formula	symmetry	case	theory	remark	result	observed
Fe1 Si2	Fm-3m	-	DFT-HSE06	-	mean atomic volume 13 Å3/atom	Fe1 Si2 (P4/mmm): volume = 12.47 Å³/atom (diffraction)
ordered Ba0.25Sr0.5Ca0.25Se	Cmmm	+0.75% biaxial strain in the (010) plane	DFT-r2SCAN	-	frequency of the lowest Γ-point optical mode (negative values denote imaginary frequencies) 64.95 cm⁻¹; ⟨ε_∞⟩ 4.818; direction-averaged n(0) 2.195	-
rhombohedral BaTiO3	-	+1% uniaxial strain along [11-20]	DFT-r2SCAN	-	c-axis lattice parameter 6.975 angstrom; density 5.937 g/cm3; average nearest-neighbor distance ⟨d_NN⟩ 2.067 angstrom; d_min(Ti–first shell) 1.871 angstrom; average Poisson strain -0.285 %	unstrained BaTiO3 (R3m): a = 5.655, c = 6.955 Å (diffraction); unstrained BaTiO3 (perovskite, P4mm): density = 6 g/cm³ (approximate)
ordered In0.8Ga0.2As0.8Sb0.2	R3m	-	MGGAC	-	average electron effective mass 0.07 m₀	-
Ca1 La1 O6 Ti2	R32	-	DFT-PBEsol	without LO-TO splitting	highest optical phonon frequency at Γ 733 cm⁻¹	-
Cu1 Pd2 Sn4	R-3m	at 4 GPa	DFT-PBEsol	without LO-TO splitting	highest optical phonon frequency at Γ 242 cm⁻¹	-
HfZrS2Te2	P3m1	-	rVV10	-	mean atomic volume 28 Å3/atom	-
Br1 O3 Tl1	R3m	-	DFT-r2SCAN	-	ε(0) 17	-
Gd6 O12 Te1	R-3	-	LDA+U	-	net magnetization 2.2 μ_B/atom	-
rhombohedral GeTe	-	-2.4% biaxial strain in the (10-10) plane	DFT-PBEsol	-	strain energy 4.750 meV/atom; half-trace of the in-plane stress tensor (compression negative) -1.597 GPa	-
Ag2 Ca1 Zr2	I4/mmm	-	MS1	-	heat of formation 0.0 eV/atom	-
2H-NbS2	P63/mmc	+1% uniaxial strain along [11-20]	r2SCAN+D3(BJ)	-	electronic density of states near the Fermi level (within about 0.2 eV) 0.899 states/eV per atom; strain energy 1.034 meV/atom; uniaxial normal stress (compression negative) 1.581 GPa	-
HgCdS2	Cm	-	DFT-HSE06	-	theoretical smallest direct gap 1.192 eV	-
La1 Li1 S8 Y4	I-4	-	DFT-r2SCAN	doubtful: the cell and its end members may not have kept one structure	ΔE_mix vs. I-4 La5LiS8 and I-4 Y5LiS8 12.11 meV/atom	-
Ba1 Ga3 In1	I-4m2	-	DFT-HSE06	without LO-TO splitting	highest optical phonon frequency at Γ 208 cm⁻¹	-
Sc1 Zr3	Pmm2	-	DFT-r2SCAN	-	mean atomic volume 24 Å3/atom	-
Au1 In1 Zn1	F-43m	-	DFT-HSE06	-	elastic constant C44 17.42 GPa; VRH Poisson's ratio 0.412; longitudinal wave velocity of the polycrystalline aggregate 3.163 km/s; polycrystalline shear wave velocity 1.222 km/s; θ_D from elastic constants 149.1 K	-
O1 Ti2	Cmcm	-	OFR2	doubtful: it includes the strain energy of another functional's geometry	heat of formation -1.9 eV/atom	-
Te1 Ti2	P63/mmc	-	DFT-PBEsol	-	mean atomic volume 19 Å3/atom	-
Ru2 V1	Immm	+0.8% biaxial strain in the (100) plane	DFT-r2SCAN	-	maximum first-shell bond length around ruthenium 2.752 angstrom; ε_⊥ (normal to the (100) plane) -0.709 %	-
CaLuZn4	F-43m	-	DFT-HSE06	doubtful: it includes the strain energy of another functional's geometry	heat of formation -0.3 eV/atom	-
Bi1 I6 In1 Rb2	R3	-	PET-OMAD-S (machine-learned potential)	without LO-TO splitting	highest optical phonon frequency at Γ 104 cm⁻¹	-
As1 Ba2 Cl1	P4/mmm	-	DFT-PBEsol	-	frequency of the lowest Γ-point optical mode (negative values denote imaginary frequencies) 33.99 cm⁻¹	-
Ag3 Cu2	Immm	-	DFT-PBEsol	-	electronic density of states near the Fermi level (within about 0.2 eV) 0.262 states/eV per atom; Voigt–Reuss–Hill shear modulus 33.65 GPa; Young's modulus E in the Hill approximation 93.12 GPa; VRH Poisson's ratio 0.384; longitudinal wave velocity of the polycrystalline aggregate 4.170 km/s; polycrystalline shear wave velocity 1.812 km/s	-